1. TlCdRbCl6 (space group No. 149): evGW@r2SCAN calculated E_gap 5.74 eV
2. Al2Si2S3O3 (space group No. 1): SevenNet-0 (machine-learned potential) V/N 14.8 A^3/atom
3. WNb (space group No. 129): DFT-r2SCAN (remark: without LO-TO splitting) ω_max(Γ) 257 cm⁻¹
4. PbSnAg2Br6 (space group No. 8), (001)-plane biaxial strain: +2%: DFT (LDA) E(ε) − E(0) 2.195 meV per atom, mean in-plane normal stress in the tension-positive convention 0.523 GPa
5. AuTaHf2 (space group No. 123): optPBE-vdW V/N 19.9 A^3/atom
6. Li2RbCsS2 (space group No. 99): vdW-DF2 minimum optical phonon frequency ω_min at the Γ point (imaginary modes negative) 61.32 cm⁻¹
7. V2Ir3Ga (space group P4/mmm): DFT-PBEsol DOS within ~0.2 eV of EF 0.796 states/eV per atom, Hill shear modulus 127.8 GPa, E_Hill 332.6 GPa, elastic stiffness constant C11 519.0 GPa, elastic stiffness constant C12 125.8 GPa, elastic stiffness constant C13 207.9 GPa
8. AsSCl (space group No. 186): DFT (LDA) elastic stiffness constant C13 13.58 GPa, elastic stiffness constant C33 36.17 GPa, elastic stiffness constant C44 10.80 GPa, ν_VRH 0.265
9. silver difluoride (AgF2) (space group No. 14), (001)-plane biaxial strain: -0.5%: DFT-r2SCAN V/N 14.7 A^3/atom [observed: unstrained AgF2 (Pbca): volume = 13.59 Å³/atom (diffraction)]
10. Ba4AlGa3O10 (space group Fmm2): DFT (LDA) calculated E_gap 0.61 eV
11. Ac2SeSTe (space group No. 156): DFT-HSE06 E_mix (ref. Ac2S2Te and Ac2Se2Te, both P-3m1) 14.17 meV per atom
12. stannite-type CZGS, (001)-plane biaxial strain: -0.5%: DFT-HSE06 calculated E_gap 1.73 eV [observed: unstrained Cu2ZnGeS4 (stannite, I-42m): band gap = 2.25 eV (300 K, direct)]
13. Mg4PdAu3Al2 (space group C2): MACE-MPA-0 (machine-learned potential) Hill shear modulus 28.40 GPa, E_Hill 76.32 GPa, maximum phonon frequency at Γ (simulation cell) 341.9 cm⁻¹, E_mix (ref. Mg2Pd2Al and Mg2Au2Al, both Immm) -10.17 meV per atom, ν_VRH 0.344, longitudinal sound velocity vl (polycrystalline) 3.987 km s⁻¹
14. HfPt5 (space group Cmmm): DFT-PBEsol Debye characteristic temperature from elastic data 290.6 K
15. ZnCuMg4 (space group No. 97): DFT-PBEsol minimum optical phonon frequency ω_min at the Γ point (imaginary modes negative) 123.3 cm⁻¹, ρab (phonon-limited, 300 K) 5.090 uOhm cm, phonon-induced electrical resistivity in the c direction at 300 K 5.563 uOhm cm, total EPC strength λ 0.235, electronic mean free path at T = 300 K 22.55 nm
16. AlNi2Ti (space group No. 123): DFT-r2SCAN ρλ figure of merit for basal-plane transport 9.459 10⁻¹⁶ Ω m², ρ × λ parallel to the c axis 6.903 10⁻¹⁶ Ω m²
17. Ti2Mg2SrO7 (space group No. 44): RS-DDH calculated Eg (direct) 5.057 eV
18. Pb3SnIr2 (space group No. 224), [001], [110] shear strain component = +4.5%: DFT (LDA) (remark: doubtful) E(ε) − E(0) 1.087 meV per atom
19. D022 Pt3V (space group No. 139): r2SCAN+D3(BJ) V/N 14.5 A^3/atom [observed: volume = 14.58 Å³/atom (diffraction)]
20. BiAs3S6 (space group No. 11): PET-MAD-S 1.6+D3(BJ) (machine-learned potential) V/N 22.7 A^3/atom
21. Cd3ZnS3Te (space group Pm), -0.5% biaxial strain in the (010) plane: DFT-HSE06 cell length a 6.811 Å, b 4.244 Å, c-axis lattice parameter 7.233 Å, ρ_calc 4.976 g/cm3, mean nearest-neighbor separation 2.483 Å, shortest S nearest-neighbour distance 2.333 Å
22. WV (space group No. 65), same cell size and shape as TaW: DFT-r2SCAN mean nearest-neighbor separation 2.772 Å, average distance from the V site to its 8 nearest neighbors 2.794 Å
23. Mo2NbZrGe2 (space group No. 99): DFT-r2SCAN DOS within ~0.2 eV of EF 0.624 states/eV per atom, polarization-averaged intraband plasma energy 4.491 eV, intraband plasma energy for polarisation parallel to the basal plane 5.041 eV, ωp ∥ c 3.111 eV, ⟨ρλ⟩ (orientational average) 11.82 10⁻¹⁶ Ω m², ρλ figure of merit for basal-plane transport 9.891 10⁻¹⁶ Ω m²
24. Ta3Nb4 (space group I4/mmm): DFT-r2SCAN cell length a 3.307 Å, c-axis lattice parameter 23.09 Å, ρ_calc 12.02 g/cm3, mean nearest-neighbor separation 2.858 Å, shortest Ta nearest-neighbour distance 2.861 Å, maximum distance from Ta to its first-shell neighbors 2.868 Å
25. HgCa4O5 (space group No. 87): DFT-HSE06 (remark: doubtful) hole conductivity effective mass (directional harmonic mean) 1.445 m₀
26. NiPt2Mo (space group No. 123): DFT-PBEsol bulk modulus K 268 GPa
27. Zn4YMg (space group No. 71): DFT-r2SCAN ΔEf -0.26 eV per atom
28. Fr2TiCl6 (space group Fm-3m): BEEF-vdW ΔEf -1.99 eV per atom
29. NiPdMg2 (space group No. 123): DFT-r2SCAN V/N 14.7 A^3/atom
30. CaMgSn2O6 (space group Imm2): DFT-r2SCAN static εr 23.1
31. rock-salt zinc(II) oxide, [110], [001] shear strain component = +3.6%: PBEsol on HSE06 bands + SOC isotropically averaged electron mobility μe at 300 K 410.2 cm²/Vs [observed: unstrained ZnO (P63mc): electron mobility = 190 cm²/(V s) (298 K)]
32. rhombohedral barium bismuthate, +1.6% strain applied along the [0001] axis: DFT (LDA) V/N 16.2 A^3/atom [observed: unstrained BaBiO3 (R-3): volume = 16.52 Å³/atom (diffraction)]